Simulation summary

Within optPBE-vdW, a neutral Ca vacancy (site 3 of 3) in BaCa6Mg2 [P4/mmm] (36-atom cell) is found to have a N(E) within ~0.4 eV of EF of 1.260 states/eV per atom.

Within r2SCAN meta-GGA, neutral Au on the Pd site in ScPdAuZn [F-43m] (32-atom cell) is found to have a mean radial displacement of the defect's first coordination shell (positive outward) of 0.025 Å and a largest atomic shift in the host crystal of 0.030 Å.

The neutral As vacancy (site 2 of 3) in In6P2As3Sb [C2] (36-atom cell, from the pure elements) was studied in DFT-LDA (remark: doubtful: it includes the strain energy of another functional's geometry), where its defect formation energy equals 2.61 eV.

Within BLYP, the (110) surface of Co5GeSi4 [P4/m] (18.1 Å film) is found to have a N(E) within ~0.2 eV of EF of 0.488 states/eV per atom.

Within DFT (PBEsol), Fe5Co2 [R-3m] is found to have a mean atomic volume of 11.0 A^3/atom.

Within HSE12s, the (11-20) SrMg2P2 surface [P-3m1] (12.8 Å film) is found to have a theoretical Eg^dir of 2.292 eV.

CsCo2Se2 [I4/mmm] was studied in DFT (PBEsol), where its lattice parameter a equals 3.836 Å and its c equals 14.21 Å. In the lab, it shows a = 3.842, c = 15.041 Å (100 K, neutron powder diffraction).

The (110) surface of Au2AgZn [P4/mmm] (10.4 Å film) was studied in r2SCAN meta-GGA, where its specific surface energy equals 0.94 J m-2.

Within HSEsol, BaPd5Ga2 [Immm] is found to have a theoretical bandgap energy of 0.00 eV.

the (10-10) BaTiV2O8 surface [P-3m1] (4.8 Å film) was studied in HSE06 hybrid DFT, where its mean nearest-neighbour (NN) spacing equals 1.736 Å, its slab thickness between the outermost nuclei equals 3.575 Å and its shortest interatomic contact equals 1.607 Å.

Within PBEsol+SOC, Li2B2Se3S [C2] (remark: doubtful: it includes the strain energy of another functional's geometry) is found to have an energy relative to the composition-weighted average of LiBSe2 and LiBS2 in their I-42d forms of 1.353 meV/atom.

Within optB88-vdW, the (110) WAu surface [Pm-3m] (13.6 Å film) is found to have a work function of 5.00 eV.

Within DFT-LDA, the (11-20) surface of InAl2NAs2 [P3m1] (3.9 Å film) is found to have an electron affinity χ of 3.90 eV.

SrPtSn3 [Fmm2] was studied in r2SCAN meta-GGA, where its mean atomic volume equals 26.3 A^3/atom.

The neutral Ag vacancy (site 1 of 3) in Ag5Al [Cmmm] (36-atom cell) was studied in r2SCAN meta-GGA (remark: doubtful), where its N(E) within ~0.4 eV of EF equals 0.296 states/eV per atom.

A neutral Nb-on-Cr antisite (site 2 of 2) in NbMoCr2N2 [P4mm] (24-atom cell, from the pure elements) was studied in SevenNet-0 (machine-learned potential), where its defect formation energy equals 0.89 eV.

The (010) surface of La2YRhPd2Sn3 [Amm2] (13.1 Å film) was studied in r2SCAN meta-GGA, where its N(E) within ~0.2 eV of EF equals 0.491 states/eV per atom.

CoPd3Zr2Si4 [C222] was studied in r2SCAN meta-GGA, where its mean atomic volume equals 15.3 A^3/atom.

Within HSE06 hybrid DFT, TaNb5P6 [C2] is found to have a theoretical electronic gap between occupied and empty levels of 0.102 eV.

Pd5Au4Ag2 [P-1] was studied in r2SCAN+SOC (remark: doubtful: it includes the strain energy of another functional's geometry), where its E_form equals -0.12 eV per atom.

Within HSE06 hybrid DFT, YNiAlGa [Cmc21] is found to have an E_form of -0.73 eV per atom.

the (11-20) In4GaAs3Sb2 surface [R3m] (8.7 Å film) was studied in HSE06 hybrid DFT, where its theoretical Eg^dir equals 1.313 eV.

the (11-20) CsScS2 surface [P63/mmc] (9.6 Å film) was studied in r2SCAN+rVV10, where its theoretical bandgap energy equals 2.00 eV.

the (11-20) CaRu2O6 surface [P-31m] (5.2 Å film) was studied in HSE06 hybrid DFT, where its theoretical bandgap energy equals 0.73 eV.

Mg3AlSc2Cd2 [Immm] was studied in LAK (remark: doubtful: it includes the strain energy of another functional's geometry), where its E_form equals -0.17 eV per atom.

A neutral Se vacancy (next to 1 Cd, 1 Hg and 2 Pb) in PbCd2Hg2Se5 [P1] (30-atom cell) was studied in HSE06 hybrid DFT, where its theoretical largest Eg near the Fermi energy equals 0.890 eV and its theoretical electronic gap between occupied and empty levels equals 0.890 eV.

Within Stillinger-Weber (force field), CdHg2ZnS4 [P3m1] (remark: without LO-TO splitting) is found to have a highest-frequency Γ mode without LO–TO splitting of 441 1/cm.

The neutral Rh vacancy in Rh4Zn2SnSi [P4/mmm] (32-atom cell) was studied in r2SCAN meta-GGA, where its N(E) within ~0.4 eV of EF equals 0.314 states/eV per atom.

Within DFT-LDA, Ir-site Pt in MoIrO6 [P4/mnc] (1 in 4) (remark: doubtful: it includes the strain energy of another functional's geometry) is found to have a substitution energy E_sub of 2.30 eV.

Within PBEsol+DMFT, Ga-site Hg in HfCoNiGa [F-43m] (1 in 8) is found to have a largest long-lived d-shell local moment in the paramagnetic state of 0.522 Bohr magnetons and an instantaneous d-shell moment (maximum over sites) of 1.468 Bohr magnetons.

HfTiV10 [C2/m] was studied in HSE06 hybrid DFT, where its E_form equals 0.10 eV per atom.

Al4In2PSb5 [Aem2] was studied in r2SCAN meta-GGA, where its theoretical bandgap energy equals 1.03 eV.